Compound; Space group; System; Theory; Remark; Result; expt.
NbAs₂; C2/m, monoclinic; (100)-oriented surface, 16.4 Å thin film; PET-OMAD-S+D3(BJ) (machine-learned potential); -; surface energy γ 2.20 J m-2; -
Ga₂Al₂SiO₈; C2/m, monoclinic; (001)-oriented surface, 7.5 Å thin film; PBE0; -; valence band maximum below the vacuum level 8.09 eV; -
Ge₂SiN₄; R3m, rhombohedral; -; HSE06@PBE; -; calculated bandgap 3.18 eV; -
CuAg₅GaSn; Amm2, orthorhombic; -; PET-OMat-S (machine-learned potential); -; atomic volume 17.8 A^3/atom; -
Sn₂GeSiO₈; Pm, monoclinic; Sn-site Al (AlSn) (site 2 of 2), 25% Al substitution; HSE03; doubtful: the moment doesn't fit the electron count, so bands are partly filled on this k-mesh; "calculated largest energy gap near the Fermi level 2.870 eV; calculated HOMO-LUMO energy gap ΔE_HL 0.000 eV; total spin moment m_s of the cell 0.513 Bohr magnetons; highest spin magnetic moment among all atomic sites 0.322 Bohr magnetons"; -
AlB2-type MnB2; P6/mmm; C substituting for B, 1 in 16; GGA-PBE; -; "DOS within ~0.4 eV of E_F 0.325 states/eV per atom; total spin moment m_s of the cell 0.000 Bohr magnetons; highest spin magnetic moment among all atomic sites 2.383 Bohr magnetons"; -
TlTaS₃; Pnma, orthorhombic; (010)-oriented surface, 5.2 Å thin film; rev-vdW-DF2; -; valence band maximum below the vacuum level 6.32 eV; -
EuGe2-type CaSi₂; -; -; GGA-PBEsol; -; "lattice parameter a 3.879 Å; length of lattice vector c 4.816 Å"; a = 3.85, c = 5.2 Å (diffraction)
BaLa₂ZrO₆; P2₁/c, monoclinic; -; MACE-MPA-0 (machine-learned potential); -; E_form -3.30 eV/atom; -
W₃SeS₅; -; isolated sheet; rev-vdW-DF2; doubtful; electron affinity 4.08 eV; -
ZrTi₃N₄; C2/m, monoclinic; (010)-oriented surface, 4.6 Å thin film; GGA-PBEsol; -; surface energy γ 3.03 J m-2; -
SnWO5; Pmc21; -; SCAN; -; average electron effective mass 0.44 m0; -
Ni2Pt4Si3; Amm2; -; GGA-PBEsol; -; calculated bandgap 0.00 eV; -
body-centered tetragonal In; -; (100)-oriented surface, 15.4 Å thin film; r²SCAN; -; WF 3.94 eV; In (tetragonal, I4/mmm): work function = 4.12 eV
monoclinic GaAlO₃; C2/m, monoclinic; (001)-oriented surface, 11.1 Å thin film; GGA-PBE; -; electron affinity 4.74 eV; -
LaPd₂Pt₃; Cmmm, orthorhombic; -; GGA-PBEsol; -; atomic volume 18.2 A^3/atom; -
Mg₂CdZnO₄; P4mm, tetragonal; Zn-site Al (AlZn), 1 out of 4; GGA-PBE; -; "lattice parameter a 3.055 Å; length of lattice vector c 9.695 Å; average of the 5 shortest interatomic distances from the doping site 1.919 Å; ΔV/V (per-atom volumes) 2.509 %"; -
3R-MoSe₂; -; isolated sheet, 2L; HSE06@PBE; -; calculated bandgap 1.60 eV; MoSe2 (R3m): optical gap = 1.54 eV (nanostructure, 1 layer, photoluminescence)
Ba₂OI₂; Ibam, orthorhombic; -; HSE06@PBE; -; calculated bandgap 4.31 eV; -
CdI2-type TiTe₂; -; isolated sheet, 4L; PBE+D3(BJ); -; DOS within ~0.2 eV of E_F 0.490 states/eV per atom; -
LiMgPtSn; F-43m, cubic; Mg-site Zn (ZnMg), 1 out of 8; r²SCAN; -; "lattice parameter a 6.418 Å; average of the 8 shortest interatomic distances from the doping site 2.705 Å; ΔV/V (per-atom volumes) -0.662 %"; -
α-TiBr₃; -; -; r²SCAN; -; "DOS within ~0.2 eV of E_F 0.718 states/eV per atom; spin polarization near the Fermi level 100 %; highest spin magnetic moment among all atomic sites 0.919 Bohr magnetons"; -
rock salt ScN; -; (110)-oriented surface, 11.2 Å thin film; RPBE; -; WF 3.01 eV; -
Li₂O; Fm-3m, cubic; (111)-oriented surface, 10.6 Å thin film; r²SCAN; -; valence band maximum below the vacuum level 4.13 eV; -